{"formula": "ordered GeS0.5Se0.5", "case": "neutral Ge vacancy (VGe) (5-fold site) in a sheet, calculated in a cell of 36 atoms", "xc": "r2SCAN", "workfunction [eV]": 4.85}
{"formula": "TiCo", "sg": "Pm-3m", "xc": "LDA", "electronic DOS in a window of about ±0.4 eV centered on the Fermi energy [states/eV per atom]": 1.249, "max. atomic spin moment m_s [Bohr magnetons]": 0.000}
{"formula": "InAg3", "sg": "I4/mmm, tetragonal", "xc": "PBE", "volume [Å^3/atom]": 19.0, "experimental value": "InAg3 (Pm-3m): volume 17.79 Å³/atom (diffraction)"}
{"formula": "ordered Ge0.5Si2.5N4", "sg": "Pm, monoclinic", "case": "C dopant on a N site (CN) (site 7 of 8), 12.5% C-doped", "xc": "PBEsol", "length of lattice vector a [Å]": 7.732, "b-axis lattice constant [Å]": 2.977, "c-axis length [Å]": 7.693, "average distance from the impurity site to the 3 nearest atoms [Å]": 1.815, "relative change in volume per atom [%]": 2.610}